Simulation summary

| Compound | Symmetry | Case | Functional | Result | lab value |
|---|---|---|---|---|---|
| orthorhombic SrGeOSe$_2$ | P2$_1$2$_1$2$_1$, No. 19 | - | BEEF-vdW | theoretical min. direct gap 2.520 eV | band gap 3.16 eV (UV-vis diffuse reflectance) |
| MoSnSe$_4$ | - | Br substitutional on Se (next to 2 Mo and 1 Sn) in a sheet, 1 in every 24 substituted | HSE06 hybrid DFT | theoretical largest eigenvalue gap in the neighborhood of the Fermi level 0.201 eV; theoretical E$_{gap}$ (HOMO-LUMO) 0.000 eV | - |